Computed values

compound & symmetry & case & method & mean atomic volume [Å³/atom] & experimental value \\
\hline
Mg$_4$CdS$_4$Te & #87 & - & PBEsol & 19.6 & - \\
MgSc$_2$HfO$_6$ & #148 & - & PBEsol & 12.0 & - \\
scheelite-type YVO4 & I41/a & +1.2% biaxial strain in the (100) plane & r2SCAN & 12.0 & unstrained YVO4 (I41/amd): volume 13.28 Å³/atom (diffraction) \\
Sn$_4$Ge$_2$Se$_3$Te$_3$ & #10 & P = 1 GPa & PET-OMat-S (machine-learned potential) & 27.7 & - \\
In$_4$Ga$_2$Sb$_3$As$_3$ & #115 & - & r2SCAN & 29.7 & - \\
Cr2Ir2Co2GaSi & P-4m2 & - & PBEsol & 12.4 & - \\
Ba$_2$CuCl$_6$ & #139 & - & LDA & 22.6 & - \\
C$_6$H$_{16}$O$_4$P$_2$ & #2 & P = 4 GPa & HSE06+D3 & 7.4 & C6H16O4P2 (P-1) at ambient pressure: volume 9.21 Å³/atom (294 K, diffraction) \\
Fe4IrCoSi2 & P-4m2 & - & PBEsol & 11.3 & - \\
YScCO & #186 & - & PBEsol & 15.1 & - \\
ordered GaTe$_{0.5}$S$_{0.5}$ & #187 & ordering with P3m1 symmetry, 0% of pairs unlike & LDA & 24.7 & - \\
C9H5N & P-1 & at 4 GPa & r2SCAN+D3(BJ) & 8.8 & C9H5N (P-1) at ambient pressure: volume 11.57 Å³/atom (173 K, diffraction) \\